Computed values

When cristobalite-like BPO4 is calculated with DFT-r2SCAN, the lowest zone-center optical phonon frequency (negative if imaginary) is 238.3 cm-1, the average ε∞ is 2.529, the directionally averaged long-wavelength refractive index is 1.590 and the refractive index difference ne − no is 0.007. Experimentally, it has an electronic permittivity of 2.7 (tetragonal I-4, single crystal, in the basal plane, 300 K, FTIR reflectivity), a refractive index of 1.597 (high-cristobalite type, at 589 nm, mean index) and a size of the birefringence of 0.0052 (at 1014 nm). We ran GFN1-xTB (tight binding) on NbWMo2S8 [Pmm2] and found that its lowest zone-center optical phonon frequency (negative if imaginary) is 19.08 cm-1. We ran MACE-MPA-0 (machine-learned potential) on Mg2Zn5O7 [R3m, No. 160] and found that its lowest zone-center optical phonon frequency (negative if imaginary) is 45.80 cm-1. When Al4C2Ge [R3m, No. 160] is calculated with PET-OMat-S (machine-learned potential), the lowest zone-center optical phonon frequency (negative if imaginary) is 56.46 cm-1. We ran PET-OMat-S (machine-learned potential) on dhcp Pd [P63/mmc] (+3% biaxial strain in the (0001) plane) and found that its lowest zone-center optical phonon frequency (negative if imaginary) is 60.07 cm-1. We ran Stillinger-Weber (force field) on CdHgZnSe3 [Imm2, No. 44] and found that its lowest zone-center optical phonon frequency (negative if imaginary) is 60.18 cm-1. We ran Stillinger-Weber (force field) on Zn4S3Se [P3m1] (at 4.5 GPa) and found that its lowest zone-center optical phonon frequency (negative if imaginary) is 67.75 cm-1. When tetragonal BaTiO3 [P4mm] (-3% uniaxial strain along [001], other dimensions held) is calculated with DFT-PBE, the lowest zone-center optical phonon frequency (negative if imaginary) is -146.9 cm-1, the average ε∞ is 6.081, the directionally averaged long-wavelength refractive index is 2.466 and the refractive index difference ne − no is -0.172. In experiments on unstrained BaTiO3 (P4mm), the electronic permittivity is 5.8 (from n squared) and the size of the birefringence is 0.064 (single crystal, at 600 nm). In experiments on unstrained BaTiO3 (perovskite, P4mm), the refractive index is 2.4. We ran DFT-PBE on Tl2YAuCl6 [Fm-3m, No. 225] and found that its lowest zone-center optical phonon frequency (negative if imaginary) is -63.75 cm-1, its average ε∞ is 3.964, its directionally averaged long-wavelength refractive index is 1.991 and its refractive index difference ne − no is 0.000. We ran DFT-PBEsol on Mg2AsCl [P3m1] (-1.2% biaxial strain in the (0001) plane) and found that its lowest zone-center optical phonon frequency (negative if imaginary) is 75.08 cm-1. We ran PET-OMat-S (machine-learned potential) on Ga2Al3NAs4 [I-4m2, No. 119] and found that its lowest zone-center optical phonon frequency (negative if imaginary) is 62.28 cm-1. When Be12Pt [I4/mmm, No. 139] (uniaxial strain ∥ [001]: +0.75%) is calculated with DFT-PBE, the lowest zone-center optical phonon frequency (negative if imaginary) is 99.27 cm-1. We ran DFT-PBEsol on rutile MgF2 [P42/mnm, No. 136] and found that its lowest zone-center optical phonon frequency (negative if imaginary) is 83.27 cm-1 and its average ε∞ is 1.999. In the lab, it shows an electronic permittivity of 1.9 (rutile). When L11 NiCu (P = 4.5 GPa) is calculated with MACE-MPA-0 (machine-learned potential), the lowest zone-center optical phonon frequency (negative if imaginary) is 125.4 cm-1. We ran SevenNet-0 (machine-learned potential) on LuGa2AlO6 [R3, No. 146] and found that its lowest zone-center optical phonon frequency (negative if imaginary) is 133.9 cm-1. We ran DFT-PBE on InBP2 [P-4m2, No. 115] and found that its lowest zone-center optical phonon frequency (negative if imaginary) is 117.0 cm-1. We ran DFT-r2SCAN on B3 BeS (uniaxial strain ∥ [001]: -2%) and found that its lowest zone-center optical phonon frequency (negative if imaginary) is 569.7 cm-1, its average ε∞ is 4.956, its directionally averaged long-wavelength refractive index is 2.226 and its refractive index difference ne − no is -0.017. We ran vdW-DF-cx on Al2NP [R3m, No. 160] ((0001) in-plane biaxial strain of -1.2%) and found that its lowest zone-center optical phonon frequency (negative if imaginary) is 144.7 cm-1. When wurtzite GaAs [P63mc] (+2.4% uniaxial strain along [11-20]) is calculated with GFN1-xTB (tight binding), the lowest zone-center optical phonon frequency (negative if imaginary) is 47.08 cm-1. When CuO [P42/mmc, No. 131] (+4.5% shear deformation between [110] and [001]) is calculated with MACE-MPA-0 (machine-learned potential), the lowest zone-center optical phonon frequency (negative if imaginary) is 141.3 cm-1. We ran DFT-PBEsol on Ti8Ge7C [F-43m, No. 216] and found that its lowest zone-center optical phonon frequency (negative if imaginary) is -90.55 cm-1. We ran DFT-PBEsol on bct C [I4/mmm] and found that its lowest zone-center optical phonon frequency (negative if imaginary) is 755.4 cm-1. We ran CHGNet 0.3.0 (machine-learned potential) on ZrOS [F-43m, No. 216] and found that its lowest zone-center optical phonon frequency (negative if imaginary) is -299.4 cm-1. We ran PET-OMat-S (machine-learned potential) on MnCoTe2S2 [Pm, No. 6] and found that its lowest zone-center optical phonon frequency (negative if imaginary) is 108.3 cm-1. When a two-dimensional crystal of SbInSe2Te is calculated with PET-OMat-S+D3(BJ) (machine-learned potential), the lowest zone-center optical phonon frequency (negative if imaginary) is 30.48 cm-1. We ran PET-MAD-S 1.6 (machine-learned potential) on In2GaAlSb4 [P3m1, No. 156] ((0001) in-plane biaxial strain of -1.2%) and found that its lowest zone-center optical phonon frequency (negative if imaginary) is 29.97 cm-1. We ran MACE-MPA-0 (machine-learned potential) on La2BiAlO6 [Fm-3m, No. 225] and found that its lowest zone-center optical phonon frequency (negative if imaginary) is -264.5 cm-1. When GeSi5 [I-4m2] is calculated with GFN1-xTB (tight binding), the lowest zone-center optical phonon frequency (negative if imaginary) is 95.87 cm-1. When omega-phase Ti ((11-20) in-plane biaxial strain of +1.6%) is calculated with DFT (LDA), the lowest zone-center optical phonon frequency (negative if imaginary) is 125.4 cm-1. We ran PET-OMat-S (machine-learned potential) on Si3Ge2Sn [P3m1, No. 156] ((0001) in-plane biaxial strain of +3.6%) and found that its lowest zone-center optical phonon frequency (negative if imaginary) is 53.84 cm-1. When TiCuNi2 [R3m, No. 160] is calculated with PET-OMat-S (machine-learned potential), the lowest zone-center optical phonon frequency (negative if imaginary) is 73.71 cm-1. When HfCrCN [P3m1, No. 156] is calculated with DFT-PBEsol, the lowest zone-center optical phonon frequency (negative if imaginary) is 178.2 cm-1.